Simulation summary

At the r²SCAN level, rutile O2Os (remark: doubtful) shows a volume of 10.7 Å³/atom. When O2Os (P42/mnm) is measured, the volume is 10.75 Å³/atom (diffraction).
According to vdW-DF-C09, CdTi (space group P4/nmm) has a density of states within about 0.2 eV of the Fermi level of 0.577 states/eV per atom.
According to rev-vdW-DF2, NaTaN2 (space group R-3m) (-2.4% biaxial strain in the (11-20) plane, other dimensions held) (remark: doubtful) has an electron effective mass of 0.58 m_e.
According to PET-MAD-S 1.6 (machine-learned potential), C2SiTa (space group R-3m) has a bulk modulus of 262 GPa.